Crystal  Symmetry  System  Functional  Theoretical band gap [eV]  experiment
cubic AlP  -  -  DFT-LDA  1.42  band gap = 2.45 eV (300 K, indirect absorption edge)
Pb2HfZrO6  I4mm  +1% biaxial strain in the (110) plane  PW91  2.19  -
Ag₂Li₃Cl₄Br  No. 160  -  DFT (PBEsol)  1.96  -
HTaS₃  No. 160  at 2 GPa  AM05  0.00  -
cubic AlLaO₃  No. 221  +3% uniaxial strain along [110]  DFT (r2SCAN)  3.67  unstrained AlLaO3 (perovskite, R-3c): band gap = 5.6 eV
Sc₂TaNbO₈  No. 1  -  mBJ  3.81  -
paraelectric LiNbO₃  -  at 4 GPa  PW91  2.68  LiNbO3 (trigonal, R3c) at ambient pressure: band gap = 4.2 eV (single crystal)
GeSi₃O₈  No. 71  at 6 GPa  PBEsol+D3  3.89  -